With PBE, we obtain for Sr2ZrRuO6 in I4/m (at 3 GPa) a magnetization M of 0.20 Bohr magnetons per atom.
Calculations on CrVCN in P4/mmm (on the lattice of CrTiCN) with LAK yield a magnetization M of 0.45 Bohr magnetons per atom.
With PBE, we obtain for orthorhombic MoFe₂B₄ in Immm, No. 71 (+1.5% isotropic strain within the (100) plane) a magnetization M of 0.21 Bohr magnetons per atom.
Calculations on tetragonal La₂RuVO₆ in P4/mmm, No. 123 with vdW-DF-cx yield a magnetization M of 0.11 Bohr magnetons per atom.
With RPBE, we obtain for trigonal FePtNi₂ in P3m1, No. 156 a magnetization M of 1.12 Bohr magnetons per atom.
Calculations on trigonal MnZnSe₂ in P3m1, No. 156 with PBE0 yield a magnetization M of 1.25 Bohr magnetons per atom.
Calculations on rhombohedral SbNiO₃ in R3, No. 146 with r2SCAN yield a magnetization M of 0.00 Bohr magnetons per atom.
With PBE, we obtain for Ruddlesden–Popper Sr₄V₃O₁₀ (+0.5% isotropic strain within the (001) plane) a magnetization M of 0.04 Bohr magnetons per atom.
With r2SCAN, we obtain for CrPd3 in R-3m (remark: not the ground state; doubtful) a magnetization M of 0.85 Bohr magnetons per atom.
With PBEsol, we obtain for trigonal MnPtTe₂ in P3̄m1, No. 164 a magnetization M of 0.93 Bohr magnetons per atom.
Calculations on tetragonal Mn₆TaPtN₂ in P4/mmm, No. 123 (fixed Mn₆RuPtN₂ cell) with LAK yield a magnetization M of 1.82 Bohr magnetons per atom.
With PBEsol, we obtain for MnS in P63/mmc (+3.38% shear strain between [1-100] and [0001]) a magnetization M of 0.00 Bohr magnetons per atom.
Calculations on hexagonal Cs₂TiPCl in P6̄m2, No. 187 with HSE06 yield a magnetization M of 0.36 Bohr magnetons per atom.
In the lab, unstrained Cu2MnSnS4 (I-42m) shows a saturation moment per atom of 0.5875 μB (in a saturating field, 1.4 K, vibrating-sample magnetometry). With LDA, we obtain for stannite-type copper manganese tin sulfide (+1.5% isotropic strain within the (001) plane) a magnetization M of 0.59 Bohr magnetons per atom.
With r2SCAN, we obtain for T′-Pr2CuO4 in I4/mmm a magnetization M of 0.50 Bohr magnetons per atom.
Calculations on tetragonal Mg₂MnVO₆ in P4/mmm, No. 123 with PBE yield a magnetization M of 0.26 Bohr magnetons per atom.
Calculations on monoclinic Cs₃V₂O₂F₇ in C2/c, No. 15 with r2SCAN yield a magnetization M of 0.14 Bohr magnetons per atom.
Calculations on monoclinic Li₃CrB₂O₆ in P2₁/c, No. 14 with r2SCAN yield a magnetization M of 0.25 Bohr magnetons per atom.
In the lab, SrRuO3 (orthorhombic perovskite, Pnma) shows a saturation moment per atom of 0.32 μB (single crystal, magnetization). With SCAN, we obtain for orthorhombic SRO in Imma, No. 74 a magnetization M of 0.00 Bohr magnetons per atom.
Calculations on trigonal AlTiO₃ in P3m1, No. 156 with PBE+D3(BJ) yield a magnetization M of 0.20 Bohr magnetons per atom.
With PBEsol, we obtain for tetragonal Eu₂SeTe in P4/mmm, No. 123 a magnetization M of 3.48 Bohr magnetons per atom.
With WC, we obtain for rock-salt nickel oxide (remark: not the ground state; doubtful) a magnetization M of 0.84 Bohr magnetons per atom.
With PBEsol, we obtain for orthorhombic TaV₃O₈ in Amm2, No. 38 (uniaxial strain ∥ [010]: +1%, transverse dimensions constant) a magnetization M of 0.33 Bohr magnetons per atom.
With PBE, we obtain for orthorhombic MnFe₇B₄ in Amm2, No. 38 (under 2.5 GPa pressure) a magnetization M of 1.09 Bohr magnetons per atom.